Simulation summary

arsenic pentafluoride (I4/m), under 1.5 GPa; SevenNet-l3i5+D3(BJ) (machine-learned potential); average volume per atom 12.6 A^3/atom; vs experiment: AsF5 (P63/mmc) at ambient pressure: volume = 15.42 Å³/atom (diffraction)
anatase-type zirconium oxide (I4_1/amd); r2SCAN meta-GGA; average volume per atom 14.4 A^3/atom; vs experiment: ZrO2 (P21/c): volume = 11.70 Å³/atom (diffraction)
HfCl4 (P2/c), +1% uniaxial strain along [100]; DFT-LDA; average volume per atom 23.4 A^3/atom; vs experiment: unstrained HfCl4 (P2/c): volume = 27.35 Å³/atom (diffraction)
MoNbS3 (P2_1/m), shear strain of +0.75% between the [001] and [010] directions; GGA-PBE; electronic density of states near the Fermi level (within about 0.2 eV) 0.360 states/eV per atom; energy relative to the unstrained structure 0.165 meV per atom; τ 0.436 GPa
21R-silicon carbide; PET-MAD-S 1.6+D3(BJ) (machine-learned potential); average volume per atom 10.2 A^3/atom; vs experiment: SiC (P3m1): volume = 10.34 Å³/atom (diffraction)
yttrium niobate (Cmmm); GW (G₀W₀@PBE); theoretical Eg^dir 3.914 eV; vs experiment: YNbO4 (C2/c): optical gap = 4.3 eV (luminescence excitation spectrum)
Cu3Sn4O12 (Im-3); r2SCAN meta-GGA; unit cell dimension a 7.599 Å; density 6.489 g/cm3; mean distance to the closest neighbouring atom 1.918 Å
Ag2NiSn (F-43m); GGA-PBE; average volume per atom 17.1 A^3/atom
Al2CaMn2O7 (C2/c); PBE+U; average volume per atom 13.8 A^3/atom
Ge2InNa5 (P2_1/m), -0.8% uniaxial deformation along [100]; GGA-PBEsol (remark: doubtful: the average over energy may be far from the value at the Fermi level itself, and can even change the other way); electronic density of states near the Fermi level (within about 0.4 eV) 0.174 states/eV per atom
WMo3Se8 (Pmm2), +1.5% biaxial strain in the (010) plane, other dimensions held; rev-vdW-DF2 (remark: doubtful); me* 0.93 m_e
HfZrSn2Te8, sheet; GGA-PBEsol; theoretical bandgap energy 0.00 eV